| compound | symmetry | case | lab value | method | remark | result |
|---|---|---|---|---|---|---|
| ZrTaSe2Te2 | P-3m1 | - | - | rVV10 | - | average DOS within approximately ±0.2 eV of the Fermi level 0.510 states/eV per atom; polycrystalline shear modulus in the Voigt-Reuss-Hill approximation 23.81 GPa; polycrystalline Young's modulus (Hill) 58.58 GPa; single-crystal elastic constant C11 98.20 GPa; single-crystal elastic constant C12 22.47 GPa; single-crystal elastic constant C13 13.75 GPa |
| Co3Ge | Cmcm | spins alternating (001) planes | - | DFT (PBEsol) | - | average DOS within approximately ±0.2 eV of the Fermi level 2.073 states/eV per atom; largest single-site spin moment (m_max) 0.320 μ_B; E − E(FM start) 103.5 meV per Co atom |
| CuAl₆ | #12 | under 10 GPa | - | SCAN+rVV10 | - | average DOS within approximately ±0.2 eV of the Fermi level 0.301 states/eV per atom |
| Pd5Sn2 | P4/mmm | - | - | WC | - | average DOS within approximately ±0.2 eV of the Fermi level 0.179 states/eV per atom |
| Hf₆SnBi₂ | #189 | - | - | TM | - | average DOS within approximately ±0.2 eV of the Fermi level 0.411 states/eV per atom |
| Pd₃Si₄ | #12 | (001) plane strained biaxially by +1% | - | DFT (PBEsol) | - | average DOS within approximately ±0.2 eV of the Fermi level 0.322 states/eV per atom; avg. in-plane stress (+ = tension) 1.684 GPa |
| Y₆Al₂CN | #123 | - | - | OFR2 | - | average DOS within approximately ±0.2 eV of the Fermi level 0.311 states/eV per atom |
| Pb2Ge3C | Cm | - | - | vdW-DF3-opt2 | - | average DOS within approximately ±0.2 eV of the Fermi level 0.155 states/eV per atom |
| MnGaGe | P4/nmm | -2% biaxial strain in the (001) plane | unstrained MnGaGe (Cu2Sb type, P4/nmm): ordered moment = 1.66 μB (for Mn, M(I) site) | SOGGA | - | average DOS within approximately ±0.2 eV of the Fermi level 0.588 states/eV per atom; spin polarization around the Fermi energy -44.62 %; largest single-site spin moment (m_max) 1.806 μ_B |
| Pt₂Ni₃Pb₄ | #156 | constrained to the Pt₂Ni₃Sn₄ lattice | - | r2SCAN meta-GGA | - | average DOS within approximately ±0.2 eV of the Fermi level 0.455 states/eV per atom; polycrystalline shear modulus in the Voigt-Reuss-Hill approximation 53.11 GPa; polycrystalline Young's modulus (Hill) 144.7 GPa; single-crystal elastic constant C11 236.9 GPa; single-crystal elastic constant C12 158.5 GPa; single-crystal elastic constant C13 127.8 GPa |
| Ag₆CdIn | #123 | - | - | DFT-LDA | - | average DOS within approximately ±0.2 eV of the Fermi level 0.288 states/eV per atom |
| plutonium antimonide | #225 | (001) plane strained biaxially by +1.5% | unstrained PuSb (Fm-3m): ordered moment = 0.75 μB (single crystal, for Pu, neutron diffraction) | DFT-LDA | - | average DOS within approximately ±0.2 eV of the Fermi level 4.762 states/eV per atom; mean magnitude of the group velocity on the Fermi surface 0.597 10⁵ m/s; spin polarization around the Fermi energy 97.51 %; largest single-site spin moment (m_max) 4.803 μ_B; total energy per atom referenced to zero strain 7.987 meV per atom; avg. in-plane stress (+ = tension) 2.732 GPa |
| Ti₂SnSe₆ | #162 | - | - | DFT-LDA | - | average DOS within approximately ±0.2 eV of the Fermi level 0.385 states/eV per atom |
| TiPt2Al | P4/mmm | - | - | DFT (PBEsol) | - | average DOS within approximately ±0.2 eV of the Fermi level 0.671 states/eV per atom; mean magnitude of the group velocity on the Fermi surface 3.794 10⁵ m/s; VRH Poisson's ratio 0.332; polycrystalline longitudinal sound velocity 4.901 km/s; polycrystalline shear wave velocity 2.461 km/s; Debye temperature from elastic constants 336.5 K |
| RuPt₃ | #221 | - | - | r2SCAN meta-GGA | - | average DOS within approximately ±0.2 eV of the Fermi level 1.460 states/eV per atom; mean magnitude of the group velocity on the Fermi surface 3.451 10⁵ m/s; polycrystalline shear modulus in the Voigt-Reuss-Hill approximation 111.4 GPa; polycrystalline Young's modulus (Hill) 296.1 GPa; single-crystal elastic constant C11 396.2 GPa; single-crystal elastic constant C12 234.6 GPa |
| molybdenum monophosphide | #194 | - | - | TPSS | - | average DOS within approximately ±0.2 eV of the Fermi level 0.424 states/eV per atom; mean magnitude of the group velocity on the Fermi surface 5.916 10⁵ m/s |
| TiMo₂Si₃Ge₃ | #5 | uniaxially strained by +1.2% along [010] | - | DFT-LDA | - | average DOS within approximately ±0.2 eV of the Fermi level 0.379 states/eV per atom |
| CoIr₃ | #221 | - | - | MS2 | - | average DOS within approximately ±0.2 eV of the Fermi level 1.263 states/eV per atom; mean magnitude of the group velocity on the Fermi surface 4.267 10⁵ m/s |
| TaNb₃B₄ | #221 | - | - | r2SCAN meta-GGA | - | average DOS within approximately ±0.2 eV of the Fermi level 0.208 states/eV per atom |
| TiCuSi | #194 | - | - | r2SCAN meta-GGA | - | average DOS within approximately ±0.2 eV of the Fermi level 0.386 states/eV per atom; polycrystalline shear modulus in the Voigt-Reuss-Hill approximation 93.04 GPa; polycrystalline Young's modulus (Hill) 233.2 GPa; single-crystal elastic constant C11 315.0 GPa; single-crystal elastic constant C12 110.7 GPa; single-crystal elastic constant C13 102.4 GPa |
| LaZrN₂ | #123 | - | - | rMS-RPBEl | - | average DOS within approximately ±0.2 eV of the Fermi level 0.279 states/eV per atom; mean magnitude of the group velocity on the Fermi surface 7.448 10⁵ m/s |
| YTe | P63/mmc | on the lattice of ScTe | - | mTASK | doubtful | average DOS within approximately ±0.2 eV of the Fermi level 0.322 states/eV per atom |
| Mn2CoInN | P4/mmm | -2% biaxial strain in the (001) plane | - | r2SCAN meta-GGA | doubtful: the result may owe much to the strain of another method's geometry | average DOS within approximately ±0.2 eV of the Fermi level 0.492 states/eV per atom; spin polarization around the Fermi energy -27.24 %; largest single-site spin moment (m_max) 2.113 μ_B |
| LuMn₂Sn₂ | #139 | - | - | DFT (PBEsol) | not the ground state | average DOS within approximately ±0.2 eV of the Fermi level 0.651 states/eV per atom; spin polarization around the Fermi energy -21.40 %; largest single-site spin moment (m_max) 2.446 μ_B; MAE per atom (> 0 for easy axis) 0.397 meV per atom; E_MCA/V (easy axis positive) 3.297 MJ/m³; orbital contribution to the magnetic moment of the most magnetic element 0.012 μ_B |
| BaNdPt₄ | #216 | - | - | DFT (PBEsol) | - | average DOS within approximately ±0.2 eV of the Fermi level 1.641 states/eV per atom; spin polarization around the Fermi energy 56.40 %; largest single-site spin moment (m_max) 3.128 μ_B |
| LaLiIn₅ | #123 | - | - | r2SCAN meta-GGA | - | average DOS within approximately ±0.2 eV of the Fermi level 0.389 states/eV per atom; polycrystalline shear modulus in the Voigt-Reuss-Hill approximation 26.62 GPa; polycrystalline Young's modulus (Hill) 66.99 GPa; single-crystal elastic constant C11 81.03 GPa; single-crystal elastic constant C12 17.51 GPa; single-crystal elastic constant C13 33.42 GPa |
| CoAu₅Ga₂Bi₂ | #156 | - | - | r2SCAN meta-GGA | - | average DOS within approximately ±0.2 eV of the Fermi level 0.439 states/eV per atom |
| Hf2TaS2Se4 | P3m1 | - | - | DFT-LDA | - | average DOS within approximately ±0.2 eV of the Fermi level 0.313 states/eV per atom |
| Ti₂RuSi₂ | #127 | uniaxially strained by -0.8% along [100] | - | revTPSS | - | average DOS within approximately ±0.2 eV of the Fermi level 0.589 states/eV per atom |
| MgW₂O₆ | #162 | - | - | DFT (PBEsol) | - | average DOS within approximately ±0.2 eV of the Fermi level 0.689 states/eV per atom |
| Zr₃IrCoNiAl₃ | #174 | (0001) plane strained biaxially by +1.2% | - | BLYP | - | average DOS within approximately ±0.2 eV of the Fermi level 0.519 states/eV per atom |
| Pt₅PbP | #123 | (110) plane strained biaxially by -1.2% | - | HSE06 hybrid DFT | - | average DOS within approximately ±0.2 eV of the Fermi level 0.265 states/eV per atom; total energy per atom referenced to zero strain 5.768 meV per atom; avg. in-plane stress (+ = tension) -4.873 GPa |